Calculated properties

villiaumite (NaF); GW (G0W0@PBE); theoretical band gap: 10.4 eV; vs measured: band gap 11.5 eV
2H-AlP; DFT (LDA); theoretical band gap: 1.8 eV; vs measured: AlP (F-43m): band gap 2.5 eV (300 K)
ZnBa2Sb2 (Ibam, #72), -1% biaxial strain in the (001) plane; DFT-PBE; theoretical band gap: 0.4 eV
CdHgSe2 (P3m1); PBE+D3; theoretical band gap: 0.0 eV
L21 CrCo2Si; DFT-PBEsol; theoretical band gap: 0.0 eV
PbGe2Si3N8 (Pm, #6); r2SCAN0; theoretical band gap: 3.5 eV
SiGeO4 (Cmmm); GW (G0W0@LDA); theoretical band gap: 5.0 eV
MoSi2-type AlAu2, -3% uniaxial strain along [001]; revPBE; theoretical band gap: 0.0 eV; vs measured: unstrained AlAu2 (phase not stated): band gap 0 eV (metallic, no gap)
TiZrSe2Te2 (P2/m, #10), -2.4% biaxial strain in the (001) plane; LAK; theoretical band gap: 0.0 eV
beta-K2CO3, +1.5% uniaxial strain along [010], other dimensions held; HSE06@PBE; theoretical band gap: 5.8 eV
Ag (R-3m), at 4 GPa; optB88-vdW; theoretical band gap: 0.0 eV; vs measured: Ag (phase not stated) at ambient pressure: band gap 0 eV (a metal, no gap)
AlGa5P5As (Cm, #8), -0.5% biaxial strain in the (001) plane; HSE06@PBE; theoretical band gap: 1.2 eV
GeBi2Ga2Te7 (P3m1, #156), at 6 GPa; DFT (LDA); theoretical band gap: 0.0 eV
NbYO4 (P2/c, #13); HSE06@PBE; theoretical band gap: 5.4 eV; vs measured: NbYO4 (C2/c): optical gap 4.4 eV (at an unstated temperature, from Tauc plots of transmittance, on a single crystal)
Ga2InN2Sb (I-4m2, #119); hybrid DFT (HSE06); theoretical band gap: 0.0 eV
TiNb2CN2 (P-3m1); LDA (VWN); theoretical band gap: 0.0 eV
GaP, at 3 GPa; GLLB-SC; theoretical band gap: 2.4 eV; vs measured: GaP (F-43m) at ambient pressure: band gap 2.24 eV (300 K)
PbGeSiN4 (I212121); TASK; theoretical band gap: 1.2 eV
cubic PbZrO3 (Pm-3m), started as Pmmm; DFT (r2SCAN); theoretical band gap: 2.8 eV
GaInSe2 (R3m, #160); DFT-PBE; theoretical band gap: 0.3 eV
Cd3Mg3As4 (P-42m, #111); DFT-PBEsol; theoretical band gap: 0.0 eV
CdCaAsI (Pmm2, #25); HSE06@PBE; theoretical band gap: 1.7 eV
Ga2AlAs3 (I-4m2), +1% uniaxial strain along [110]; TPSS; theoretical band gap: 0.9 eV
TlIn3SbBi3 (Amm2, #38), +3% biaxial strain in the (001) plane; DFT-PBE; theoretical band gap: 0.0 eV
TiSiC2 (P3m1); DFT (LDA); theoretical band gap: 0.7 eV
Janus SnSSe (P3m1, #156), +0.5% biaxial strain in the (0001) plane; GW (G0W0@PBE); theoretical band gap: 1.2 eV; vs measured: SnSSe (alloy, P-3m1): band gap 1.59 eV (nanostructure, diffuse reflectance)
cubic Ag2O; r2SCAN0+D4; theoretical band gap: 2.1 eV; vs measured: band gap 1.2 eV (approximate value)
LaTe (Fm-3m, #225), on the lattice of LaSe; PW91; theoretical band gap: 0.0 eV; vs measured: unstrained LaTe (NaCl type, Fm-3m): band gap 0 eV (a metal, no gap)
SnGeSi2O8 (Cmm2, #35), +3.6% uniaxial strain along [100]; GW (G0W0@PBE); theoretical band gap: 4.4 eV
MgZn5O6 (P31m), +2% biaxial strain in the (10-10) plane, other dimensions held; DFT (LDA); theoretical band gap: 1.2 eV
Ti3SrBa2O9 (Pmm2, #25), -0.5% uniaxial strain along [100]; DFT (r2SCAN); theoretical band gap: 2.2 eV
Al2Ta3Ti3C4 (P3m1, #156), +0.5% biaxial strain in the (10-10) plane; DFT (LDA); theoretical band gap: 0.0 eV